DFT results

scheelite-type PWO
functional: PET-OMAD-S (machine-learned potential)
Voigt–Reuss–Hill shear modulus: 22.92 GPa
Young's modulus (Voigt–Reuss–Hill average): 61.98 GPa
elastic stiffness constant C11: 106.5 GPa
elastic stiffness constant C12: 68.52 GPa
elastic stiffness constant C13: 49.87 GPa
elastic stiffness constant C33: 88.78 GPa

SnGeSi4 (Cm), +2.4% uniaxial strain along [100]
functional: r2SCAN
remark: doubtful: the gap is so narrow that the bands may be crossed or inverted
calculated VBM–CBM gap: 0.14 eV

Ge3Br2I4 (P-3m1), under biaxial strain of +1% in the (0001) plane
functional: optB88-vdW
atomic volume: 35.7 Å^3/atom

GaH2F (P4/mmm)
functional: PBE
calculated VBM–CBM gap: 0.00 eV

RuHfSr3O7 (I4mm), +1.6% biaxial strain in (001), no Poisson relaxation
functional: MACE-MPA-0 (machine-learned potential)
energy relative to the unstrained structure: 6.707 meV atom⁻¹
average in-plane stress (σ_xx + σ_yy)/2 (tensile > 0): 4.513 GPa

Ba2ZrSnO6 (P4/mmm)
functional: PBE
formation energy from the elements: -2.74 eV per atom

ordered SnS0.75Se1.25 (Cm), under biaxial strain of +2% in the (100) plane
functional: LDA
remark: doubtful: the gap is so narrow that the bands may be inverted
hole effective mass (harmonic mean over directions): 0.562 m₀

FeCdSr2O4 (I4/mmm)
functional: PET-OMat-S (machine-learned potential)
lowest ω_opt(Γ) (< 0 if imaginary): 36.08 cm⁻¹

copper(II) bromide (P-3m1)
functional: rev-vdW-DF2
atomic volume: 23.2 Å^3/atom
experimental value: CuBr2 (C2/m): volume = 25.58 Å³/atom (293 K, diffraction)

Al3GaIn2S9, free-standing 2D crystal, in the unit cell of In2GaSb3S9
functional: PBE
remark: doubtful
electron affinity: 5.02 eV

PdCo3Si4 (R3)
functional: SevenNet-l3i5 (machine-learned potential)
Voigt–Reuss–Hill shear modulus: 50.82 GPa
Young's modulus (Voigt–Reuss–Hill average): 141.4 GPa
elastic stiffness constant C11: 295.4 GPa
elastic stiffness constant C12: 175.6 GPa
elastic stiffness constant C13: 180.0 GPa
elastic stiffness constant C33: 284.6 GPa

divanadium nitride (P-3m1)
functional: PBEsol
density: 6.244 g/cm^3
average nearest-neighbor distance ⟨d_NN⟩: 1.976 angstrom
lattice parameter a: 2.852 angstrom
unit-cell parameter c: 4.376 angstrom
mean distance between the vanadium site and the 3 closest atoms: 1.976 angstrom
experimental value: V2N (hexagonal, P-31m): density = 5.99 g/cm³ (theoretical density)

SnNiCu2 (F-43m)
functional: r2SCAN
density of states within about 0.2 eV of the Fermi energy: 0.356 states/eV per atom
avg. Fermi velocity v_F: 9.074 10⁵ m/s

ordered Zr0.5Ti0.5NBr (Pmm2)
functional: PBE+D3(BJ)
remark: doubtful
mean clamped-ion dielectric constant: 7.366

hafnium germanate (P-4m2)
functional: r2SCAN
remark: doubtful
hole effective mass (harmonic mean over directions): 1.626 m₀

CoAl3 (P-6m2)
functional: MEAM (force field)
lowest ω_opt(Γ) (< 0 if imaginary): 105.1 cm⁻¹